First-principles data

* Ru-Co-Ni-Al compound RuCo2Ni3Al6 (space group I4mm): rMS-RPBEl density of states within about 0.4 eV of the Fermi level 0.312 states/eV per atom, spin polarisation near the Fermi level 8.14 %, largest spin moment on one atom 0.997 μB
* RuTlTeO6 (space group P312), (11-20) surface, t_film = 10.5 Å: r2SCAN meta-GGA net magnetic moment 0.01 μB per atom
* In3Al3N5P (space group Cm), Ge substituting for Al (site 2 of 3), 1 in 9: DFT (PBEsol) (remark: doubtful) net spin moment of the cell 0.333 μB, largest spin moment on one atom 0.097 μB
* Co-Al compound Co2Al5 (space group P63/mmc), substitutional titanium impurity at the aluminum site (next to 6 Al and 6 Co), substituted fraction x = 1/20: r2SCAN meta-GGA lattice constant a 7.646 Å, lattice constant c 7.538 Å, mean distance from the doped site to its 12 nearest neighbours 2.578 Å, change in volume per atom 1.109 %
* Sb2SeTe2 (space group C2/m): PET-OMAD-S+D3(BJ) (machine-learned potential) (remark: without LO-TO splitting) highest zone-center phonon frequency 177 cm⁻¹ [expt.: Sb2SeTe2 (rhombohedral tetradymite-type, R-3m): highest zone-centre phonon = 168 cm⁻¹ (300 K, polarised micro-Raman)]
* iridium indium oxide (Ir2InO6) (space group P-31m), (11-20) surface, t_film = 5.1 Å: DFT (PBEsol) (remark: doubtful) work function 5.77 eV
* Mg-Y-Pt-Pd compound Mg3Y3PtPd2 (space group P31m), neutral platinum on the yttrium site, 54-atom supercell, elemental reference states: DFT (PBEsol) formation energy 1.09 eV
* melilite-type Ba2MgGe2O7, substitutional sulfur impurity at the oxygen site (next to 1 Ge), substituted fraction x = 1/14: DFT (PBEsol) calculated widest gap near the Fermi level 2.985 eV, calculated gap between filled and empty levels 2.985 eV
* Fe-Ir compound Fe2Ir (space group C2/m), (001) surface, t_film = 5.8 Å: DFT (PBEsol) density of states within about 0.2 eV of the Fermi level 1.450 states/eV per atom, spin polarisation near the Fermi level 6.76 %, largest spin moment on one atom 2.396 μB
* yttrium scandium nitride (Y2ScN3) (space group Cmc21), neutral hydrogen interstitial defect, 36-atom supercell, elemental reference states: r2SCAN meta-GGA formation energy 1.07 eV
* Y3Sb2S (space group P-3m1), (10-10) surface, t_film = 3.6 Å: DFT (PBEsol) surface energy 1.37 J/m²
* Ga2SeTe2 (space group Cc), substitutional phosphorus impurity at the selenium site, substituted fraction x = 1/6: TM (remark: doubtful: it includes the strain energy of another functional's geometry) substitution energy 1.72 eV
* Th2N2Se (space group P-3m1), (11-20) surface, t_film = 8.0 Å: HSE06 hybrid DFT calculated band gap 2.44 eV
* Ni-Zn-Al compound Ni4ZnAl3 (space group P4/mmm): r2SCAN+SOC density of states within about 0.4 eV of the Fermi level 0.466 states/eV per atom
* Rh-Au-In compound RhAuIn4, (101) slab, ~7 Å slab cut parallel to {111} of the cubic parent structure, with Al occupying the outermost In sites: HISS+SOC (remark: doubtful) density of states within about 0.2 eV of the Fermi level 0.461 states/eV per atom
* Mn2PtNi5 (space group Pbam): r2SCAN meta-GGA density of states within about 0.4 eV of the Fermi level 0.635 states/eV per atom, spin polarisation near the Fermi level -27.49 %, largest spin moment on one atom 3.713 μB